| formula | space group | system | functional | remark | result | experiment |
|---|---|---|---|---|---|---|
| aluminum bromide | P2_1/c | - | OFR2 | - | volume 32.4 Å³ per atom | volume = 33.86 Å³/atom (diffraction) |
| ytterbium telluride | Fm-3m | - | revTPSS | - | TO phonon at Γ 128 cm⁻¹ | zone-centre TO phonon = 98 cm⁻¹ (IR) |
| Ag2Nb(S2)(P2S6) | Pnma | r²SCAN-relaxed geometry | B3LYP | - | computed least direct gap 3.11 eV | - |
| triiron aluminide | Fm-3m | - | GGA-PBEsol | - | isotropic shear modulus 88.7 GPa; isotropic Young's modulus 231 GPa; isotropic Poisson's ratio 0.301; elastic constant C11 242 GPa; elastic constant C12 169 GPa; elastic constant C13 169 GPa | Young's modulus = 141 GPa, C11 = 179 GPa (sound velocities), C12 = 131 GPa (sound velocities) |
| IrSn2 | Fm-3m | - | revPBE+D3 | - | lattice constant a 6.336 Å | a = 6.34 Å (cF12) |
| chalcopyrite zinc tin phosphide | - | - | r2SCAN0 | the highest of several in any direction | LO phonon at Γ 379 cm⁻¹ | - |
| CrOCl | Pmmn | - | revPBE+D3 | - | elastic constant C33 32.5 GPa; elastic constant C44 15.9 GPa; elastic constant C66 44.9 GPa | - |
| lead fluoride | Fm-3m | - | PBE+D3 | without LO-TO splitting | highest zone-center phonon frequency 245 cm⁻¹ | highest zone-centre phonon = 257 cm⁻¹ (300 K, Raman scattering) |